Computed values

rhombohedral Na₆CS (R3̄m) by PBEsol -> formation energy per atom 0.2 eV/atom
Sn2STe, sheet, +1% biaxial strain in its plane by HSE06@PBE -> IP 4.2 eV
orthorhombic In₈CdFe (C222), under +5.4% shear between [010] and [100] by LAK -> electronic DOS in a window of about ±0.2 eV centered on the Fermi energy 0.418 states/eV per atom, spin polarization ratio near the Fermi energy -21.18 %, maximum spin magnetic moment on a single atom 2.558 μ_B
orthorhombic CoFeB (Ima2) by PBE -> electronic DOS in a window of about ±0.2 eV centered on the Fermi energy 0.704 states/eV per atom, spin polarization ratio near the Fermi energy -21.28 %, maximum spin magnetic moment on a single atom 1.978 μ_B
tetragonal Rb₂FBr (P4/mbm), +1% uniaxial strain parallel to [100] by MACE-MPA-0 (machine-learned potential) -> volume 33 Å³ per atom
CuPt-ordered Ga₀.₅Al₀.₅As, +0.75% uniaxial strain parallel to [0001] by PBE -> calculated Eg (direct) 0.639 eV
monoclinic ThCN (C2/m), -1% isotropic strain within the (100) plane by SevenNet-l3i5 (machine-learned potential) -> volume 17 Å³ per atom
MgGa2O4 (I4/mmm) by SevenNet-l3i5 (machine-learned potential) -> lowest ω_opt(Γ) (< 0 if imaginary) -327.2 cm^-1
Ga2NP (P3m1) by r2SCAN -> electronic DOS in a window of about ±0.2 eV centered on the Fermi energy 0.059 states/eV per atom, polycrystalline shear modulus in the Voigt-Reuss-Hill approximation 63.54 GPa, Hill Young's modulus EH 161.2 GPa, second-order elastic constant C11 193.9 GPa, second-order elastic constant C12 81.02 GPa, second-order elastic constant C13 57.60 GPa
monoclinic In₆Se₇ (P2₁/m), -1.6% uniaxial strain parallel to [010] by PBEsol -> E(ε) − E(0) 1.283 meV per atom, tension-positive uniaxial stress -1.009 GPa
TaNbSe5 (I4mm) by PBE -> formation energy per atom -0.3 eV/atom
monoclinic InGaO3 (C2/m), at 10 GPa by LDA -> calculated Eg (direct) 1.807 eV; vs observed: InGaO3 (β-Ga2O3 type, C2/m) at ambient pressure: band gap 3.3 eV (approximate)
orthorhombic V₂TaHfSi₄ (Pmmm) by PBE (remark: doubtful: the average over energy may be far from the value at the Fermi level itself, and can even change the other way) -> electronic DOS in a window of about ±0.2 eV centered on the Fermi energy 0.579 states/eV per atom
monoclinic Al₅Ga₂ (C2/m) by LDA -> calculated density 4.035 g/cc, mean distance to the closest neighbouring atom 2.777 angstrom, a 9.487 angstrom, b 2.777 angstrom, unit-cell parameter c 8.639 angstrom, interaxial angle β in the conventional cell 97.18 deg
hexagonal GaAs (P6₃/mmc) by PBEsol (remark: without LO-TO splitting) -> top zone-centre optical mode 158 cm^-1; vs observed: GaAs (F-43m): highest zone-centre phonon 269.1 cm⁻¹ (polycrystal, 295 K, micro-Raman)
alpha-Cr by r2SCAN (remark: doubtful) -> volume 11 Å³ per atom; vs observed: volume 11.99 Å³/atom (diffraction)
tetragonal InCuGeSe₄ (I4̄) by HSE06 -> calculated Eg (direct) 1.743 eV
BiSbTe3 (Immm) by r2SCAN -> a 4.370 angstrom, b 6.422 angstrom, unit-cell parameter c 23.61 angstrom, calculated density 7.153 g/cc, mean distance to the closest neighbouring atom 3.089 angstrom
hexagonal La₂O₃ (P3̄m1), -2% uniaxial strain parallel to [0001] by PBE -> lowest ω_opt(Γ) (< 0 if imaginary) 100.5 cm^-1, mean clamped-ion dielectric constant 4.790, n∞ (orientational average) 2.189, optical birefringence (extraordinary minus ordinary) -0.017; vs observed: unstrained La2O3 (P-3m1): electronic permittivity 4 (from refractive index squared), refractive index 2.03 (at 589 nm, only one index listed)
monoclinic In₂Cu₂Se₃S (C2), -0.8% uniaxial strain parallel to [010] by PBE (remark: doubtful) -> tension-positive uniaxial stress -0.280 GPa
Al4SbAs3 (P-43m), +1.5% biaxial strain in the (001) plane by HSE06@PBE -> calculated Eg (direct) 1.228 eV
tetragonal Ca₆N₂PSb (P4/mmm) by PBE -> calculated band gap 0.5 eV
rhombohedral ScGa₃O₆ (R3) by PBE -> directional harmonic mean hole mass ⟨1/mh*⟩⁻¹ 1.861 m_e
tetragonal SnZn₈SiGe₂ (I4/mmm) by optB88-vdW -> electronic DOS in a window of about ±0.4 eV centered on the Fermi energy 0.222 states/eV per atom